Simulation summary

* GaAlBAs3 (space group Imm2), (100) surface, 3.8 Å film: HISS computed bandgap energy 2.22 eV
* RuSbS (space group P2₁): LC-ωPBE computed bandgap energy 6.14 eV
* Sc₃RhGa₃Si₂ (101̄0) (space group P6̄2m), thickness t = 11.3 Å: HSE12 computed bandgap energy 0.00 eV
* ZrNbSe4 (space group P2/m), sheet, 1 layer: PBEsol+DMFT computed bandgap energy 0.00 eV
* Mg₆RhBi₂ (101̄0) (space group P6̄2m), thickness t = 21.1 Å: DFT (r2SCAN) computed bandgap energy 0.00 eV
* 4H-silicon carbide (101̄0) (space group P6₃mc), hydrogen-terminated film, 5.3 Å thick: hybrid DFT (HSE06) computed bandgap energy 4.26 eV [expt.: bulk SiC (4H polytype, P63mc): band gap 3.26 eV]
* μ-Nb₇Fe₆ (101̄1), thickness t = 4.2 Å: r2SCAN+rVV10 computed bandgap energy 0.00 eV
* HfTiGe4 (space group C2/m), (110) surface, 11.8 Å film: HSEsol computed bandgap energy 0.00 eV